First-principles data

- Ag2CoCl6 (P-1): r²SCAN+U mass density 3.71 g/cm3, decomposition energy ΔE_d (compound minus competing phases) 20 meV atom⁻¹
- LaLu3S6 (P21/m): r2SCAN net spin moment 0.00 Bohr magnetons per atom
- Rh2Sb2Sr (P4/nmm): PBEsol atomic volume 21.6 Å3/atom
- As4CaCo4Sr (Cmmm): r2SCAN shear modulus 32 GPa, Young modulus 82 GPa
- F4MoO6V2 (Cmc2_1): r²SCAN+rVV10 mass density 3.70 g/cm3, decomposition energy ΔE_d (compound minus competing phases) 48 meV atom⁻¹, cohesive energy (E_coh) 5.35 eV per atom
- rock-salt LaP (Fm-3m): r2SCAN atomic volume 28.0 Å3/atom; vs experimental value: volume = 27.18 Å³/atom (diffraction)
- C2HO2NS2 (P-1): r²SCAN+D4 enthalpy of formation -0.49 eV per atom
- monoclinic potassium chromium trifluoride: r²SCAN+U mass density 3.38 g/cm3, decomposition energy ΔE_d (compound minus competing phases) 43 meV atom⁻¹
- MgPb5 (P4/mcc): r2SCAN enthalpy of formation 0.03 eV per atom
- CoCrPt2 (P4/mmm): r2SCAN enthalpy of formation -0.28 eV per atom
- bismuth orthoborate (BiBO3) (P2_1/c): r²SCAN+rVV10 net spin moment 0.00 Bohr magnetons per atom
- F4O4Si3 (C2): r2SCAN enthalpy of formation -3.19 eV per atom
- AlCLi (P6_3mc): r²SCAN+rVV10 net spin moment 0.00 Bohr magnetons per atom
- Cs2MgI2Cl4 (P4/mmm): r2SCAN theoretical direct band gap 2.30 eV
- (H3O)2Ca(SO4)2 (P-1): an optimally tuned hybrid (PBE-based) excess of the minimum direct energy gap over E_g as predicted by the optimally tuned hybrid 0.00 eV, SR exact-exchange weight from optimal tuning 43.2 %, second central moment of the Wannier function used in the tuning procedure 2.78 Å²
- Bi2NiO6Ti (Pc): r²SCAN+U largest site-resolved magnetic moment 1.67 μ_B, J_s 0.00 T, lowest energy among non-FM spin configurations, referenced to FM -40 meV per magnetic atom
- YbOCl (P4/nmm): r²SCAN+rVV10 mass density 7.75 g/cm3, decomposition energy ΔE_d (compound minus competing phases) 37 meV atom⁻¹, cohesive energy (E_coh) 5.25 eV per atom
- Mn2CrTiO6 (P1): r²SCAN+U atomic volume 10.4 Å3/atom
- magnesium cyanamide (MgCN2) (R-3m): r2SCAN average sound velocity v_m 3.33 km/s, maximum sound velocity over all directions 12.78 km/s, slowest speed of sound in any crystal direction 1.44 km/s, polycrystalline acoustic impedance 19.0 MRayl, Cahill–Watson–Pohl κ_L,min at T = 300 K 1.29 W/mK
- B4LaOs3W (Pc): PBE mass density 12.99 g/cm3, decomposition energy ΔE_d (compound minus competing phases) 54 meV atom⁻¹, cohesive energy (E_coh) 7.33 eV per atom, D(E_F) 0.40 per eV per atom
- AsCu3S4 (Pmn2_1): HSE06 theoretical direct band gap 0.95 eV; vs experimental value: smallest direct gap = 1.44 eV (optical and photocurrent spectra)
- As7Rh12 (P-6): PBE enthalpy of formation -0.39 eV per atom
- Cs2NaNiO4 (P2_1/m): r²SCAN+rVV10 theoretical direct band gap 0.84 eV
- Br6H6N2Si3 (P1): HSE06 theoretical band-gap energy 5.17 eV
- NaRh6SiP3 (P-6m2): r2SCAN enthalpy of formation -0.82 eV per atom
- NaGeB3 (Cmcm): r2SCAN net spin moment 0.00 Bohr magnetons per atom
- GdHgNaO3 (P2_1/m): r2SCAN mass density 7.60 g/cm3, decomposition energy ΔE_d (compound minus competing phases) 13 meV atom⁻¹, cohesive energy (E_coh) 4.48 eV per atom
- BaPtSn3 (I4mm): r2SCAN atomic volume 27.1 Å3/atom
- CsO3Os (P6_3/mmc): r2SCAN net spin moment 0.00 Bohr magnetons per atom
- hollandite titanium dioxide: PBE atomic volume 13.2 Å3/atom; vs experimental value: TiO2 (P42/mnm): volume = 10.40 Å³/atom (diffraction)
- Al8Fe4Zr (I4/mmm), double counting: fixed, kelvin: 600: PBEsol+DMFT at 600 K with a fixed double counting, paramagnetic DMFT spectral gap in the paramagnetic state 0.0 eV, DMFT mass renormalization 2.6, γ_DMFT per f.u. 153.3 mJ/(mol K²), largest persistent on-site moment along one axis in the paramagnetic DMFT solution 1.0 μ_B, maximum instantaneous local moment along a single axis (DMFT) 1.90 μ_B
- HLuS2 (Cmc2_1): HSE06 theoretical direct band gap 3.55 eV